Calculated properties

With r²SCAN+U, we obtain for beryllium vanadium oxide (BeV2O4) (space group I4_1/a, #88) a mean atomic volume of 9 Å3/atom.
Calculations on intermetallic CsAlBi4 (space group Pnma, #62) with r²SCAN+rVV10 yield a mean atomic volume of 38 Å3/atom.
With HSE06+D3, we obtain for sodium sulfide (Na2S) (space group P6_3/mmc, #194) a mean atomic volume of 22 Å3/atom. Experiment gives Na2S (Fm-3m) a volume of 23.39 Å³/atom (diffraction).
Calculations on 9R-silicon with DFT (r2SCAN) yield a mean atomic volume of 20 Å3/atom. Experimentally, Si (Fd-3m) has a volume of 20.02 Å³/atom (diffraction).
Calculations on Pd5BH4 (space group I4, #79) with DFT (r2SCAN) yield a mean atomic volume of 9 Å3/atom.
Calculations on InSb3O6 (space group P2_1/c, #14) with r²SCAN+rVV10 yield a mean atomic volume of 16 Å3/atom.
Calculations on beryllium gallium sulfide (BeGa2S4) (space group I-4, #82) with r²SCAN+rVV10 yield a mean atomic volume of 19 Å3/atom.
Calculations on Fe6Ga2B (space group P-62m) with DFT (r2SCAN) yield a mean atomic volume of 12 Å3/atom.
With DFT-PBEsol, we obtain for titanium vanadium boride (TiVB2) (space group Pmma, #51) a mean atomic volume of 10 Å3/atom.
With r²SCAN+rVV10, we obtain for Rb4Ge2Sb2OS7I2 (space group P1) a mean atomic volume of 30 Å3/atom.
Calculations on KHf2SbS6 (space group P-31m, #162) with r²SCAN+rVV10 yield a mean atomic volume of 27 Å3/atom.
With DFT (r2SCAN), we obtain for NbRu (space group P4/mmm) a mean atomic volume of 16 Å3/atom. Experimentally, NbRu (P4/mmm) has a volume of 15.88 Å³/atom (diffraction).
Calculations on Li4NiN2 (space group Pmm2) with DFT (r2SCAN) yield a mean atomic volume of 11 Å3/atom.
Calculations on Zn2TiSnN4 (space group Pmn21) with DFT (r2SCAN) yield a mean atomic volume of 13 Å3/atom.
With r²SCAN+rVV10, we obtain for Mg6BiSbN2 (space group Fm-3m) a mean atomic volume of 16 Å3/atom.
Calculations on lithium magnesium aluminum sulfide (LiMg2AlS4) (space group I-4, #82) with DFT (r2SCAN) yield a mean atomic volume of 21 Å3/atom.
Calculations on lead magnesium selenide (PbMgSe2) (space group R-3m, #166) with r²SCAN+rVV10 yield a mean atomic volume of 25 Å3/atom.
With DFT (r2SCAN), we obtain for MnTi2O5 (space group C2/c) a mean atomic volume of 11 Å3/atom.
With DFT (LDA), we obtain for PtSbSe (space group P2_13, #198) a mean atomic volume of 21 Å3/atom.
Calculations on Sc3S4 (space group I4/mmm) with r²SCAN+rVV10 yield a mean atomic volume of 20 Å3/atom.
Calculations on calcium metagermanate perovskite (space group Pnma, #62) with DFT (r2SCAN) yield a mean atomic volume of 10 Å3/atom. Measurements on CaGeO3 (Pnma) find a volume of 10.32 Å³/atom (diffraction).
With DFT (r2SCAN), we obtain for Sc2TiB4O (space group R-3m) a mean atomic volume of 10 Å3/atom.
Calculations on Cu2AgSi3P3S3 (space group P31m, #157) with DFT (r2SCAN) yield a mean atomic volume of 18 Å3/atom.
With DFT (r2SCAN), we obtain for zirconium titanium nitride (Zr5TiN6) (space group C2/m, #12) a mean atomic volume of 12 Å3/atom.